DFT results

HgMgSe2 [Pmc21], +1.2% biaxial strain in the (001) plane | MS2 | cell volume per atom 28.0 Å^3/atom
BeZn$_{2}$S$_{3}$ [Imm2] | DFT (r2SCAN) | lowest optical-branch frequency at the BZ center (negative for an imaginary mode) 94.48 cm-1 | one-third of the trace of the high-frequency dielectric tensor 5.291 | polarization-averaged long-wavelength refractive index 2.300
ordered Cd$_{0.75}$Hg$_{0.25}$S$_{0.25}$Se$_{0.75}$ [Amm2] | hybrid DFT (HSE06) | calculated band gap 1.05 eV
LaAgOSe [P4/nmm], -1% uniaxial strain along [001] | DFT (r2SCAN) | mean strain normal to the load axis 0.257 %
AgIn5S8 [P-42m] | hybrid DFT (HSE06) | calculated minimum direct band gap 1.889 eV
NaH$_{3}$N$_{3}$C$_{3}$O$_{3}$Cl [R3m] | DFT-PBEsol | cell volume per atom 13.8 Å^3/atom
ordered In$_{0.25}$Ga$_{0.75}$P$_{0.25}$Sb$_{0.75}$ [P3m1] | r²SCAN+rVV10 | electronic DOS in a window of about ±0.2 eV centered on the Fermi energy 0.064 states/eV per atom
Ca$_{4}$Te$_{3}$O [Pm$\bar{3}$m] | DFT (LDA) | cell volume per atom 26.8 Å^3/atom
cubic perovskite calcium ferrate(IV) [Pm$\bar{3}$m] | DFT-PBEsol | electronic DOS in a window of about ±0.2 eV centered on the Fermi energy 0.223 states/eV per atom | spin polarization near E$_{F}$ -34.35 % | largest on-site spin moment 2.615 Bohr magnetons [expt.: CaFeO3 (Pnma): ordered moment 3.5 μB (for Fe, the larger of two Fe moments, in a spiral model, at 15 K, by neutron diffraction, on a powder)]
Sr$_{4}$SnTe$_{5}$ [R$\bar{3}$m] | BLYP | calculated band gap 1.55 eV
Ba2Cu3AgO4 [C2/m] | DFT (r2SCAN) | lattice parameter along the a axis 11.56 angstrom | unit cell dimension b 5.675 angstrom | unit-cell edge length c 5.874 angstrom | density 6.219 g cm⁻³ | avg. NN distance r$_{NN}$ 1.997 angstrom | β (conventional cell) 118.0 °
ordered Mg$_{0.5}$Cd$_{0.25}$Zn$_{0.25}$Se$_{0.5}$S$_{0.5}$ [Amm2] | r²SCAN+D3(BJ)-ATM | CBM effective mass 0.20 m₀
Hf$_{6}$NiPt [Pm$\bar{3}$] | hybrid DFT (HSE06) | electronic DOS in a window of about ±0.2 eV centered on the Fermi energy 0.846 states/eV per atom | G$_{H}$ 17.87 GPa | Young's modulus E in the Hill approximation 51.35 GPa | C11 207.2 GPa | C12 99.49 GPa | C44 6.64 GPa
RuRh3 [Pmmm] | DFT-PBEsol | formation energy per atom 0.01 eV atom⁻¹
La$_{2}$ZrN$_{3}$ [P$\bar{3}$m1] | mBEEF | electronic DOS in a window of about ±0.2 eV centered on the Fermi energy 0.240 states/eV per atom
HfRhCuSn [F$\bar{4}$3m] | DFT-PBEsol (remark: doubtful) | directionally averaged bare plasma frequency 1.701 eV | ρ × λ (directional average) 42.19 10⁻¹⁶ Ω m²
Ga$_{6}$NP$_{2}$As$_{3}$ [P3m1] | DFT (r2SCAN) | lowest optical-branch frequency at the BZ center (negative for an imaginary mode) 43.78 cm-1
MgTiAu$_{2}$Si$_{2}$ [P$\bar{6}$m2] | DFT-PBEsol | bulk modulus B$_{0}$ 125 GPa
BaZnO$_{2}$ (barium zinc oxide) [Cmcm], -1% biaxial strain in the (001) plane | DFT (r2SCAN) | cell volume per atom 15.3 Å^3/atom [expt.: unstrained BaZnO2 (P3121): volume 17.00 Å³/atom (diffraction)]
SnS2 [Pbcn] | DFT (r2SCAN) | formation energy per atom -0.34 eV atom⁻¹ [expt.: SnS2 (hexagonal, P-3m1): formation enthalpy -153.6 kJ/mol (298.15 K)]
Ti$_{3}$VAl$_{2}$N$_{2}$ [P3m1] | DFT (r2SCAN) | electronic DOS in a window of about ±0.2 eV centered on the Fermi energy 0.526 states/eV per atom
MgVRu2 [P4/mmm] | MS-PBEl | formation energy per atom -0.26 eV atom⁻¹
Hg3BiClI2 [Pm] | DFT-PBEsol (remark: doubtful) | lowest optical-branch frequency at the BZ center (negative for an imaginary mode) -34.13 cm-1
SrCd$_{2}$Ga$_{2}$ [I4/mmm] | DFT-PBEsol | electrical resistivity at 300 K 11.3 μΩ-cm
In$_{2}$Al$_{5}$As$_{4}$Bi$_{3}$ [R3m], on the lattice of In2Al5As4Sb3 | PBEsol+D3(BJ) | electronic DOS in a window of about ±0.4 eV centered on the Fermi energy 0.097 states/eV per atom
InGaAl2P3As [Cm] | Hartree-Fock (remark: doubtful: it includes the strain energy of another functional's geometry) | In$_{2}$Al$_{2}$P$_{3}$As–Ga$_{2}$Al$_{2}$P$_{3}$As mixing energy (Fmm2 endmembers as reference) 1.393 meV per atom
Cd$_{3}$Cu$_{3}$S$_{2}$Se$_{4}$ [P$\bar{3}$m1] | PET-OMat-S (machine-learned potential) | lowest optical-branch frequency at the BZ center (negative for an imaginary mode) -74.84 cm-1
Cd$_{4}$Hg$_{2}$SSe$_{5}$ [P3m1] | DFT-PBEsol (remark: without LO-TO splitting) | highest-frequency Γ mode without LO–TO splitting 257 cm-1
ordered In$_{0.25}$Al$_{0.75}$P$_{0.75}$Sb$_{0.25}$ [Pmm2] | PET-MAD-S 1.6 (machine-learned potential) | G$_{H}$ 35.56 GPa | Young's modulus E in the Hill approximation 90.69 GPa | polycrystalline Poisson's ratio ν (Hill average) 0.275 | Vickers hardness (empirical model) 5.370 GPa | polycrystalline longitudinal sound velocity 5.662 km/s | v$_{t}$ (polycrystal) 3.154 km/s
gamma-MgH2 [Pbcn], started as Pca21 | PET-OMAD-S (machine-learned potential) | G$_{H}$ 30.30 GPa | Young's modulus E in the Hill approximation 75.61 GPa | ΔE relative to the rutile structure -0.55 meV per atom | polycrystalline Poisson's ratio ν (Hill average) 0.248 | polycrystalline longitudinal sound velocity 7.810 km/s | v$_{t}$ (polycrystal) 4.522 km/s
VMoSi4 [C2/m] | PBEsol+DMFT | largest long-lived d-shell local moment in the paramagnetic state 0.174 Bohr magnetons | max. d-shell μ$_{inst}$ 1.817 Bohr magnetons | quasiparticle mass renormalisation 1.164
ordered Zn$_{0.4}$Hg$_{0.6}$Te [I$\bar{4}$m2] | Stillinger-Weber (force field) | G$_{H}$ 16.18 GPa | Young's modulus E in the Hill approximation 43.47 GPa | C11 73.96 GPa | C12 30.02 GPa | C13 36.69 GPa | C33 61.96 GPa